RuPSe (P21/c), at 12 GPa by HSE06 => average volume per atom 15.1 Å³/atom
rhombohedral Al4C3 (R-3m) by HSE06 => computed energy band gap 2.16 eV [experimental value: band gap 2.3 eV (single crystal, optical absorption)]
Mg2ZnBi2 (P3m1) by PBEsol => average volume per atom 26.1 Å³/atom
chalcopyrite silver thioaluminate (I-42d) by r2SCAN+D3(BJ)-ATM => computed energy band gap 2.55 eV [experimental value: band gap 3.13 eV (single crystal, room-temperature gap)]
Sc4PdNi2Cu (R-3m) by GAM => computed energy band gap 0.00 eV
Cu<sub>2</sub>SiO<sub>4</sub> (I-42d), +1.6% equibiaxial strain in (001) by PBEsol (remark: doubtful) => minimum optical phonon frequency ω<sub>min</sub> at the Γ point (imaginary modes negative) 78.25 cm-1
Cu<sub>2</sub>SrBaS<sub>2</sub>F<sub>2</sub> (P4mm) by LDA => hole effective mass (harmonic mean over directions) 0.851 m_0
Pb4CdSnSe6 (P-3m1) by r2SCAN => computed E<sub>g</sub> (direct) 0.516 eV
ZrSSe (P21/m), -1.5% biaxial strain in the (100) plane by QSGW => computed energy band gap 1.38 eV [experimental value: ZrSSe (P-3m1): band gap 1.46 eV (single crystal, n-type, approximate)]
Ge<sub>2</sub>BiSbS<sub>5</sub> (Cm) by PBEsol (remark: doubtful: the gap is so narrow that the bands may be inverted) => CBM effective mass 0.16 m_0
InAl5AsSb5 (P3m1), at 3 GPa by r2SCAN => average volume per atom 27.9 Å³/atom
MgSiPBi (I2<sub>1</sub>2<sub>1</sub>2<sub>1</sub>) by r2SCAN+D4+SOC => average volume per atom 25.8 Å³/atom
carborundum (Imm2), under 4 GPa by PBEsol => average volume per atom 11.0 Å³/atom [experimental value: SiC (R3m) at ambient pressure: volume 10.33 Å³/atom (diffraction)]
Mg2In2O5 (R3m) by MACE-MPA-0 (machine-learned potential) => minimum optical phonon frequency ω<sub>min</sub> at the Γ point (imaginary modes negative) 62.31 cm-1
Cu<sub>2</sub>AgMg<sub>3</sub> (P-3m1) by PBEsol => product of resistivity and electron mean free path in the ab plane 8.551 10⁻¹⁶ Ω m², ρλ along the c-axis 8.636 10⁻¹⁶ Ω m², VRH Poisson's ratio 0.310, v<sub>L</sub> (polycrystal) 4.725 km/s, polycrystalline transverse sound velocity 2.481 km/s, Debye temperature Θ<sub>D</sub> from the average sound velocity 328.0 K
CsIn2NbTe4 (I-42m) by HSE06 => computed energy band gap 1.74 eV
AgCu<sub>3</sub>Cl<sub>4</sub> (I-42m) by HSE06 => computed E<sub>g</sub> (direct) 2.186 eV
Al<sub>3</sub>InSc<sub>2</sub>N<sub>6</sub> (P-3m1) by WC (remark: doubtful: it includes the strain energy of another functional's geometry) => formation energy from the elements -1.46 eV atom⁻¹
ZnCdTe<sub>2</sub> (P3m1) by r2SCAN+D4 => average volume per atom 31.5 Å³/atom
Ta2W2Ru (C2/m) by LDA => formation energy from the elements -0.06 eV atom⁻¹
InTi<sub>3</sub>N (Pm-3m), +1% equibiaxial strain in (001) by r2SCAN+D3(BJ)-ATM+SOC => average volume per atom 14.5 Å³/atom
NaMgP (P4/nmm) by r2SCAN => isotropic average of the lattice thermal conductivity tensor at 300 K 2.617 W/(m·K), κ<sub>lat</sub> ⊥ c at 300 K 2.988 W/(m·K), c-axis lattice thermal conductivity at 300 K 1.875 W/(m·K), directionally averaged lattice thermal conductivity at 300 K without isotope scattering 2.650 W/(m·K)
Al<sub>4</sub>CuMg (C2/m) by HSE06 => minimum optical phonon frequency ω<sub>min</sub> at the Γ point (imaginary modes negative) 58.18 cm-1
Ag<sub>3</sub>LiRu<sub>2</sub>Sc<sub>6</sub> (I4mm) by r2SCAN => average volume per atom 18.7 Å³/atom